{"compound": "monoclinic Cu2CdSnS2Se2", "space_group": "Pc", "method": "optB88-vdW", "remark": "doubtful: it includes the strain energy of another functional's geometry", "energy difference ΔE with respect to the Fmm2 ordered configuration [meV/atom]": -2.158}
{"compound": "laitakarite (Bi4Se3)", "system": "uniaxial strain ∥ [11-20]: +2.4%", "expt.": "unstrained Bi4Se3 (R-3m): volume = 30.08 Å³/atom (diffraction)", "method": "vdW-DF3-opt2", "mean atomic volume [A^3/atom]": 31}
{"compound": "trigonal Ca3STe2", "space_group": "P-3m1", "method": "MVS", "hole effective mass (harmonic mean over directions) [m_0]": 0.421}
{"compound": "CrGa", "space_group": "Pm-3m", "method": "HSEsol", "maximum local spin moment [μB]": 3.651}
{"compound": "tetragonal CsMg4SbP2", "space_group": "P4/mmm", "method": "DFT (r2SCAN)", "E_f [eV per atom]": -0.7}
{"compound": "tetragonal Zr8W", "space_group": "I4/mmm", "method": "DFT (r2SCAN)", "mean atomic volume [A^3/atom]": 22}
{"compound": "monoclinic Sr2ZnO2I2", "space_group": "C2/m", "method": "r2SCAN-L", "remark": "doubtful", "hole effective mass (harmonic mean over directions) [m_0]": 1.593}
{"compound": "tetragonal Sc2MnPt9", "space_group": "I4/mmm", "method": "DFT-PBEsol", "remark": "not the ground state", "E_f [eV per atom]": -0.8}
{"compound": "orthorhombic CIN", "space_group": "Pmmn", "method": "rVV10", "electron effective mass [m_0]": 1.49}
{"compound": "TaPt6Ga", "space_group": "P4/mmm", "method": "DFT (r2SCAN)", "mean atomic volume [A^3/atom]": 15}
{"compound": "trigonal Ge2Te3", "space_group": "P-31m", "system": "uniaxial strain ∥ [0001]: +1.5%", "method": "r2SCAN+rVV10", "length of lattice vector a [Å]": 6.931, "c [Å]": 7.181, "mass density [g cm⁻³]": 5.871, "average nearest-neighbour interatomic distance [Å]": 2.617, "minimum distance from Ge to its nearest neighbors [Å]": 2.418, "d_max from Ge to its first coordination shell [Å]": 2.932}
{"compound": "orthorhombic BrI", "space_group": "Cmcm", "system": "(001)-plane biaxial strain: -1%", "method": "HSE06+D3", "d_max from Br to its first coordination shell [Å]": 2.713, "strain perpendicular to the (001) plane [%]": 0.708}
{"compound": "CH3N3O2S", "space_group": "P-1", "system": "at 1.5 GPa", "method": "DFT (r2SCAN)", "calculated E_g^dir [eV]": 4.567}
{"compound": "GeTiO4", "space_group": "C2", "method": "hybrid DFT (HSE06)", "calculated E_g^dir [eV]": 5.995}
{"compound": "Lu2VNiO6", "space_group": "R-3", "method": "DFT (r2SCAN)", "mass density [g cm⁻³]": 8.426, "average nearest-neighbour interatomic distance [Å]": 1.982, "length of lattice vector a [Å]": 5.421, "c [Å]": 12.90, "mean distance d_avg of the 3 nearest atoms from the Lu site [Å]": 2.171}
{"compound": "trigonal Fe3Ir2Ni5", "space_group": "P3m1", "system": "uniaxial strain ∥ [0001]: +3%", "method": "PET-OMat-S (machine-learned potential)", "strain energy [meV/atom]": 9.230, "uniaxial stress σ (positive in tension) [GPa]": 8.075}
{"compound": "ScRhGe", "space_group": "P-62m", "system": "-1.6% uniaxial strain along [11-20]", "method": "DFT (r2SCAN)", "mean atomic volume [A^3/atom]": 16}
{"compound": "tetragonal YVSe4", "space_group": "I41/a", "method": "DFT (r2SCAN)", "calculated E_g [eV]": 0.4}
{"compound": "rhombohedral Li2HCl", "space_group": "R-3m", "system": "(0001)-plane biaxial strain: +1%", "method": "vdW-DF-cx", "hole effective mass (harmonic mean over directions) [m_0]": 0.843, "strain energy [meV/atom]": 0.604, "average in-plane stress (σ_xx + σ_yy)/2 (tensile > 0) [GPa]": 0.812}
{"compound": "hexagonal La2PtAs2", "space_group": "P63/mmc", "system": "biaxially strained by +3% in the (0001) plane, cell otherwise fixed", "method": "DFT (r2SCAN)", "average nearest-neighbour interatomic distance [Å]": 2.945, "minimum distance from La to its nearest neighbors [Å]": 3.174, "d_max from La to its first coordination shell [Å]": 3.291}
{"compound": "trigonal NiCuAl4", "space_group": "P3m1", "method": "DFT (r2SCAN)", "E_f [eV per atom]": -0.2}
{"compound": "rhombohedral Sc4RhAu2Ga", "space_group": "R-3m", "system": "P = 3 GPa", "method": "DFT-PBEsol", "mean atomic volume [A^3/atom]": 18}
{"compound": "tetragonal HfCdMg2", "space_group": "P4/mmm", "method": "DFT-PBEsol", "mean atomic volume [A^3/atom]": 20}
{"compound": "Sc3RhGaAl2SnGe", "space_group": "Imm2", "method": "PET-MAD-S 1.6 (machine-learned potential)", "Hill shear modulus [GPa]": 57.97, "isotropic Young's modulus in the Voigt–Reuss–Hill (VRH) scheme [GPa]": 143.9, "ω_max(Γ) of the simulation cell [cm^-1]": 370.3, "energy difference ΔE with respect to the Pm ordered configuration [meV/atom]": 7.372, "Poisson's ratio ν_H in the Hill approximation": 0.241, "longitudinal wave velocity of the polycrystalline aggregate [km/s]": 5.532}